DFT results

* InGaS2 (space group R3m), sheet, 2 layers: HSE06@PBE calculated smallest direct gap 2.304 eV
* Ge3Si3P4As2 (space group #8): HSE06@PBE calculated smallest direct gap 0.997 eV
* BiSb3S3Te3 (space group #8): HSE06@PBE calculated smallest direct gap 0.476 eV
* 1T-HfS2 (space group P-3m1), sheet, 2 layers: LDA+SOC calculated smallest direct gap 1.730 eV
* Na3LiAgCl3Br2 (space group #44): r2SCAN+rVV10 calculated smallest direct gap 3.723 eV
* InGaAl2P4 (010) surface (space group #8), film thickness 3.9 Å: DFT-r2SCAN calculated smallest direct gap 2.523 eV
* NaCl-type thallous bromide: HSE06@PBE calculated smallest direct gap 2.502 eV [experimental value: TlBr (CsCl structure, Pm-3m): smallest direct gap = 3.02 eV (4.2 K, X6+ to X6-)]
* Sr2HfZrO6 (space group #87): HSE06@PBE calculated smallest direct gap 5.831 eV
* hafnon (hafnium orthosilicate): PW91 calculated smallest direct gap 5.780 eV
* ordered Mg0.5Zn0.5O (110) surface (space group #123), film thickness 8.5 Å: HSE06@PBE calculated smallest direct gap 4.274 eV [experimental value: Mg0.5Zn0.5O (alloy, P63mc): band gap = 4.5 eV (film)]
* beta-MgCl2 (space group P-3m1), sheet, 4 layers: PBE0@PBE calculated smallest direct gap 7.846 eV [experimental value: bulk MgCl2 (R-3m): band gap = 9.2 eV]
* wurtzite indium(III) phosphide (space group #186): HSE06@PBE calculated smallest direct gap 1.395 eV [experimental value: InP (P63mc): band gap = 1.42 eV (nanostructure, 300 K, photoluminescence)]
* α-molybdic oxide: r2SCAN+rVV10 calculated smallest direct gap 3.128 eV [experimental value: MoO3 (orthorhombic alpha-MoO3, Pnma): smallest direct gap = 3.2 eV (nanostructure, diffuse reflectance spectroscopy)]
* zinc telluride (space group #216): RPBE calculated smallest direct gap 1.540 eV [experimental value: band gap = 2.28 eV (298 K)]
* InGa2Se3 (space group Cm): HSE06@PBE calculated smallest direct gap 1.324 eV
* Ga4P2AsSb (11-20) surface (space group #160), film thickness 4.1 Å: DFT-PBE calculated smallest direct gap 1.731 eV
* Sb2Se2Te (space group R-3m), sheet, 2 layers: HSE03 calculated smallest direct gap 0.667 eV
* ordered AlP0.5As0.5 (space group #156): AM05 calculated smallest direct gap 1.910 eV
* CdZn2S2Se (100) surface (space group #119), film thickness 4.0 Å: HSE06@PBE calculated smallest direct gap 3.244 eV
* Bi4S3Se3 (space group C2/m), sheet, 2 layers: PBE0@PBE calculated smallest direct gap 1.603 eV
* AlTaO4 (space group I41md), (110) surface, 9.2 Å film: HSE06@PBE calculated smallest direct gap 4.965 eV
* W4MoS10 (space group Cm), sheet, 1 layer: HSE06+D3(BJ)-ATM calculated smallest direct gap 2.441 eV
* TlSe-type thallium indium sulfide (100) surface, film thickness 15.5 Å: r2SCAN+rVV10 calculated smallest direct gap 1.311 eV [experimental value: bulk TlInS2 (layered, C2/c): smallest direct gap = 2.58 eV (10 K, absorption and reflection spectroscopy)]
* TlSbPBr (space group R3m), (11-20) surface, 7.9 Å film: DFT-PBE calculated smallest direct gap 1.230 eV